| Compound | Space group | measured | Theory | Result |
|---|---|---|---|---|
| F6PbTi | R-3m | - | HSE | calculated minimum direct band gap 6.11 eV; calculated Eg (with SOC) 5.87 eV; calculated Eg^dir (with SOC) 6.00 eV |
| Co2La3O9 | Cc | - | HSE | calculated minimum direct band gap 1.91 eV |
| Cl6Cs2Ta | Fm-3m | - | HSE | calculated minimum direct band gap 1.51 eV |
| C8H6N2O3S | P212121 | - | r2SCAN+rVV10 | calculated minimum direct band gap 2.33 eV |
| As2O7Pt2 | Fd-3m | - | HSE | calculated minimum direct band gap 2.27 eV; calculated Eg (with SOC) 1.89 eV; calculated Eg^dir (with SOC) 2.29 eV |
| orthorhombic Bi4O12Ti3 | Aea2 | band gap 3.33 eV (orthorhombic layered perovskite (Aurivillius), powder, UV-vis diffuse reflectance spectroscopy) | HSE | calculated minimum direct band gap 4.32 eV; calculated Eg (with SOC) 3.55 eV; calculated Eg^dir (with SOC) 3.97 eV |
| BO3Yb | R-3c | - | HSE | calculated minimum direct band gap 4.59 eV |
| CrO6Y2 | C2/c | - | GW (G₀W₀@r2SCAN) | calculated minimum direct band gap 3.75 eV; spectral weight of the quasiparticle peak at the VBM 0.74; quasiparticle renormalization factor Z at the CBM 0.72; calculated Eg (with SOC) 3.75 eV; calculated Eg^dir (with SOC) 3.75 eV |
| CeO6Rb3Y2 | C2/m | - | HSE | calculated minimum direct band gap 2.44 eV |
| Am3I8Pb | P3m1 | - | HSE | calculated minimum direct band gap 1.47 eV |
| C8H5Cl2NO2S4 | P-1 | - | HSE | calculated minimum direct band gap 2.98 eV; calculated Eg (with SOC) 2.97 eV |
| CsNaHg2F8 | P-1 | - | r²SCAN | calculated minimum direct band gap 1.07 eV; calculated Eg (with SOC) 0.93 eV |